We ran DFT-r2SCAN on SnTi3CGe3 in Cm and found that its density of states within about 0.2 eV of the Fermi level is 0.516 states/eV per atom. We ran DFT-r2SCAN on ordered Ta0.75Nb0.25C in Pmm2 (+1% strain applied along the [001] axis) and found that its density of states within about 0.2 eV of the Fermi level is 0.810 states/eV per atom. We ran DFT (LDA) on CuZnO2 in Cm (at p = 12 GPa) and found that its density of states within about 0.2 eV of the Fermi level is 0.688 states/eV per atom. When AgCd in Pm-3m is calculated with rSCAN, the density of states within about 0.2 eV of the Fermi level is 0.248 states/eV per atom and the mean Fermi velocity is 15.63 10⁵ m/s. When Ta2CN in Imm2 is calculated with vdW-DF-cx, the density of states within about 0.2 eV of the Fermi level is 0.532 states/eV per atom and the mean Fermi velocity is 3.436 10⁵ m/s. We ran r2SCAN+rVV10 on an isolated sheet of TaWS3Se (uniaxially strained in-plane by -2%, normal to a shortest lattice vector) and found that its density of states within about 0.2 eV of the Fermi level is 0.456 states/eV per atom. When Ta2PbSiGe4 in P-42m (-2% biaxial strain in the (001) plane) is calculated with DFT-PBE, the density of states within about 0.2 eV of the Fermi level is 0.680 states/eV per atom, the energy relative to the unstrained cell is 2.951 meV/atom and the mean in-plane stress, positive in tension is -0.867 GPa. We ran WC on YNiAl in P-62m and found that its density of states within about 0.2 eV of the Fermi level is 0.772 states/eV per atom. We ran optB88-vdW on IrRh in Pmmm (-0.5% uniaxial strain along [001]) and found that its density of states within about 0.2 eV of the Fermi level is 1.139 states/eV per atom. Measurements on unstrained LaCo5 (P6/mmm) find an ordered moment of 1.76 μB (for Co, 293 K, time-of-flight neutron powder diffraction). When CaCu5-type LaCo5 in P6/mmm (-1% uniaxial strain along [1-100]) is calculated with DFT-PBEsol, the density of states within about 0.2 eV of the Fermi level is 1.558 states/eV per atom, the spin polarisation near the Fermi level is -79.20 %, the largest spin moment on one atom is 1.488 μB, the energy relative to the unstrained cell is 0.393 meV/atom and the uniaxial stress, positive in tension is -0.996 GPa. When NiCu3 in Pm-3m is calculated with DFT (LDA), the density of states within about 0.2 eV of the Fermi level is 0.523 states/eV per atom and the mean Fermi velocity is 4.519 10⁵ m/s. We ran WC on L12 Pt3Ge in Pm-3m and found that its density of states within about 0.2 eV of the Fermi level is 0.393 states/eV per atom and its mean Fermi velocity is 3.191 10⁵ m/s. When ThPd2Si2 in I4/mmm (biaxial ε_∥ = +2.4%, (001) plane) is calculated with LAK, the density of states within about 0.2 eV of the Fermi level is 0.403 states/eV per atom. We ran DFT-PBE on BaPbSn2Se6 in P4/mmm and found that its density of states within about 0.2 eV of the Fermi level is 0.409 states/eV per atom. When HfMoCo4 in F-43m (on the lattice of TiMoCo4) is calculated with DFT-PBEsol, the density of states within about 0.2 eV of the Fermi level is 1.466 states/eV per atom. We ran WC on CsCl-type ScRu and found that its density of states within about 0.2 eV of the Fermi level is 0.946 states/eV per atom, its mean Fermi velocity is 5.123 10⁵ m/s, its Drude plasma energy (mean over directions) is 7.331 eV and its resistivity times mean free path, ρλ (mean over directions) is 6.420 10⁻¹⁶ Ω m². When ordered Sn0.25Si0.25Ge0.5 in P3m1 is calculated with DFT (LDA), the density of states within about 0.2 eV of the Fermi level is 0.100 states/eV per atom. When Ge-IV is calculated with PW91, the density of states within about 0.2 eV of the Fermi level is 0.198 states/eV per atom. When Na2ZnNbO4 in P-6m2 is calculated with DFT-PBE, the density of states within about 0.2 eV of the Fermi level is 0.127 states/eV per atom. We ran rSCAN on an isolated sheet of HfZrSn2Se8 (+1.5% in-plane biaxial strain) (remark: doubtful) and found that its density of states within about 0.2 eV of the Fermi level is 0.132 states/eV per atom. We ran DFT-PBEsol on Hf2Zr2C3N in R-3m (biaxial ε_∥ = +0.5%, (0001) plane) and found that its density of states within about 0.2 eV of the Fermi level is 0.156 states/eV per atom, its energy relative to the unstrained cell is 0.978 meV/atom and its mean in-plane stress, positive in tension is 2.699 GPa. We ran DFT-PBE on ordered Rh2P0.5As0.5 in R-3m and found that its density of states within about 0.2 eV of the Fermi level is 0.336 states/eV per atom. When L12 Pd3Au in Pm-3m (biaxially strained by +2% in the (110) plane, cell otherwise fixed) is calculated with PW91, the density of states within about 0.2 eV of the Fermi level is 1.355 states/eV per atom. We ran PBEsol+SOC on hexagonal Ag2O in P-3m1 (biaxial ε_∥ = +4.5%, (0001) plane) and found that its density of states within about 0.2 eV of the Fermi level is 0.555 states/eV per atom and its mean Fermi velocity is 4.044 10⁵ m/s. When D022 NbPd3 in I4/mmm is calculated with DFT (LDA), the density of states within about 0.2 eV of the Fermi level is 0.461 states/eV per atom and the mean Fermi velocity is 4.679 10⁵ m/s. We ran DFT-PBE on AgMoO3 in Pm-3m (in the unit cell of AgNbO3) (remark: doubtful) and found that its density of states within about 0.2 eV of the Fermi level is 0.252 states/eV per atom and its spin polarisation near the Fermi level is 5.45 %. We ran r2SCAN+rVV10 on Laves phase CsBi2 (in the unit cell of RbBi2) (remark: doubtful: the k-mesh, or the interpolation on it, may be too coarse) and found that its density of states within about 0.2 eV of the Fermi level is 0.697 states/eV per atom. We ran DFT-PBEsol on Cu in Fm-3m and found that its density of states within about 0.2 eV of the Fermi level is 0.311 states/eV per atom and its mean Fermi velocity is 10.68 10⁵ m/s. When PbGeCO in P3m1 is calculated with r2SCAN+rVV10 (remark: doubtful), the density of states within about 0.2 eV of the Fermi level is 0.136 states/eV per atom. When AlRu (Pm-3m) is measured, the shear modulus is 106 GPa (polycrystal, experimental column of Table 8) and the Young's modulus is 271 GPa (polycrystal, experimental column of Table 8). When CsCl-type AlRu is calculated with DFT-PBE, the density of states within about 0.2 eV of the Fermi level is 0.822 states/eV per atom, the mean Fermi velocity is 5.389 10⁵ m/s, the shear modulus (Hill average) is 107.7 GPa, the Young's modulus (Hill average) is 275.1 GPa, the elastic constant C11 is 320.5 GPa and the elastic constant C12 is 149.1 GPa. We ran revTPSS on MgZn5As4 in P-42m (remark: doubtful) and found that its density of states within about 0.2 eV of the Fermi level is 0.145 states/eV per atom. We ran DFT-PBEsol on Si7C3 in Imm2 (at p = 16 GPa) and found that its density of states within about 0.2 eV of the Fermi level is 0.259 states/eV per atom.